With DFT (LDA), we obtain for InAlPSb (space group #6) a Voigt–Reuss–Hill shear modulus of 30.60 GPa and an E_VRH of 78.93 GPa. With DFT (PBEsol), we obtain for Ga incorporated on the Ge sublattice (Ga_Ge) in Mg2SnGeO6 (space group #146) (1-in-4 replacement) an a-axis lattice constant of 5.140 Å, a c-axis length of 13.89 Å, an average bond length at the dopant site (6 nearest neighbors) of 2.010 Å and a ΔV_atom/V_atom of 0.649 %. With DFT (PBE), we obtain for rocksalt PbSe(110) surface (8.8 Å thick film) a surface energy of 0.25 J m⁻². With PBE0@PBE, we obtain for a neutral Se vacancy (V_Se) (site 2 of 4) in WSSe (space group #6) (24 atoms per supercell) a calculated widest DOS gap near the Fermi level E_F of 1.449 eV and a calculated HOMO-LUMO gap of 1.449 eV. In experiments on WSSe (P3m1), the optical gap is 1.84 eV (film, 1 layer, photoluminescence band centre). With DFT (PBEsol), we obtain for SrCdF4(11-20) surface (space group #166) (5.9 Å thick film) a calculated electronic band gap of 3.87 eV. Calculations on HfNCl (space group Pmmn) with PBE0@PBE yield a calculated widest DOS gap near the Fermi level E_F of 4.032 eV and a calculated HOMO-LUMO gap of 4.032 eV. As measured, HfNCl (β, R-3m) has a band gap of 3.5 eV (indirect, approximate). With SevenNet-l3i5+D3(BJ) (machine-learned potential), we obtain for InBiPCl (space group #160) a K_0 of 37 GPa. With DFT (r2SCAN), we obtain for Zr2Fe(101) surface (space group #140) (8.3 Å thick film) a surface energy of 1.93 J m⁻². Calculations on Hf3TiN4 (space group #221) with SevenNet-l3i5 (machine-learned potential) yield a K_0 of 272 GPa. Calculations on the (010) surface of FeNiB2 (space group Amm2) (8.7 Å film) with DFT (PBE) yield a work function Φ of 4.63 eV. With LAK, we obtain for a neutral Mg vacancy in Mg2Sc (space group P63/mmc) (24-atom cell) a D(E) averaged from about 0.4 eV below to about 0.4 eV above E_F of 0.939 states/eV per atom. Calculations on NiSi2 (space group Fm-3m) with DFT (r2SCAN) yield a D(E) averaged from about 0.4 eV below to about 0.4 eV above E_F of 0.277 states/eV per atom. With rVV10, we obtain for B1 ZrC a D(E) averaged from about 0.4 eV below to about 0.4 eV above E_F of 0.157 states/eV per atom. Calculations on a neutral Se vacancy (V_Se) (next to 1 Bi and 5 Sb) in a sheet of BiSb3Se2Te4 (20 atoms per supercell) with DFT (PBE) yield a separation of the outermost nuclei along the surface normal of 7.105 Å, an average outward relaxation of the first-neighbor shell around the defect of -0.098 Å and a maximum atomic displacement in the host lattice of 0.297 Å. Calculations on the (100) surface of TiCd (space group P4/nmm) (7.2 Å film) with DFT (r2SCAN) yield a work function Φ of 3.69 eV. With DFT (LDA), we obtain for CuInSnO4 (space group #74) a magnetic moment of 0.03 μB per atom. With PBE0@PBE, we obtain for Al2GaP2As(010) surface (space group #44) (7.9 Å thick film) a calculated lowest direct band-gap energy E_dir of 3.110 eV. With DFT (r2SCAN), we obtain for MoPt2-type VNi2(001) surface (18.8 Å thick film) a work function Φ of 4.95 eV. With hybrid DFT (HSE06), we obtain for a sheet of tetradymite-type Sb2SeTe2 (space group R-3m) (2 layers) a calculated electronic band gap of 0.60 eV. When bulk Sb2SeTe2 (R-3m) is measured, the band gap is 0.34 eV (296 K, optical transmission). With DFT (r2SCAN), we obtain for WCrGe2Si2(010) surface (space group #38) (9.1 Å thick film) (remark: doubtful) a work function Φ of 4.30 eV. With PBE+D3(BJ), we obtain for a 2D form of δ-GaSe (space group #186) (number of layers: 1) an ionisation energy of 5.83 eV. Experimentally, GaSe (P-6m2) has an ionisation energy of 5.4 eV (ultraviolet photoemission in ultrahigh vacuum). With WC, we obtain for W incorporated on the Ti sublattice (W_Ti) (site 2 of 2) in HfTiN2 (space group #10) (1-in-6 replacement) a D(E) averaged from about 0.4 eV below to about 0.4 eV above E_F of 0.408 states/eV per atom. With PBEsol+D3(BJ), we obtain for Cd substituting for Ga in GaAl3In2N6 (space group P3m1) (1 in 4) (remark: doubtful) a net magnetic moment of the simulation cell (spin only) of 0.232 μ_B and a maximum site-projected spin moment of 0.025 μ_B. Calculations on In2Ga2AlP5 (space group #160) with DFT (PBE) yield a ΔH_f of -0.36 eV atom⁻¹. Calculations on Ni2CuIn3 (space group Cmmm) with DFT (LDA) (remark: doubtful: the average over energy may be far from the value at the Fermi level itself, and can even change the other way) yield a D(E) averaged from about 0.4 eV below to about 0.4 eV above E_F of 0.430 states/eV per atom. With DFT (PBEsol), we obtain for CdMgO2(10-10) surface (space group #166) (5.4 Å thick film) an ionisation energy of 4.12 eV. Calculations on Hf2ZrVTiN5 (space group #44) with DFT (PBEsol) yield an average volume per atom of 10.6 A^3/atom. Calculations on Ni2AlAs(100) surface (space group #31) (3.5 Å thick film) with PET-OMat-S (machine-learned potential) yield a surface energy of 1.32 J m⁻². Calculations on a neutral S vacancy (V_S) in Al2SeS (space group #187) (+1.5% biaxial epitaxial strain on (0001) (ordered-phase indexing), 32-atom simulation cell, elemental phases as reference) with SCAN (remark: doubtful: it includes the strain energy of another functional's geometry) yield a formation energy of 4.25 eV. Calculations on SnGeSTe (space group #8) with WC yield a conduction-band effective mass of 0.26 m₀. Calculations on Ta incorporated on the Zr sublattice (Ta_Zr) in ZrSe2 (space group #14) (dopant: Ta, 12.5%) with DFT (r2SCAN) yield a net magnetic moment of the simulation cell (spin only) of 1 μ_B and a maximum site-projected spin moment of 0.604 μ_B. With DFT (PBEsol), we obtain for hexagonal close-packed Pt(10-10) surface (7.2 Å thick film) a calculated electronic band gap of 0.00 eV. Measurements on bulk Pt (phase not stated) find a band gap of 0 eV (a metal, no gap).